Computed values

| formula | space group | system | experiment | functional | result |
|---|---|---|---|---|---|
| Ni2InSb | Fm-3m, cubic | external pressure of 6 GPa | - | GGA-PBE | average volume per atom 15.7 Å³ per atom |
| tin(II) selenide | - | two-dimensional (2D) nanosheet | - | GGA-PBE | computed Eg (direct) 0.777 eV |
| orthorhombic PtSi | Pnma | - | volume 14.95 Å³/atom (diffraction) | r²SCAN | average volume per atom 15.1 Å³ per atom |
| silver sulfobromide | Fmm2, orthorhombic | - | - | GGA-PBEsol | formation energy from the elements -0.16 eV per atom |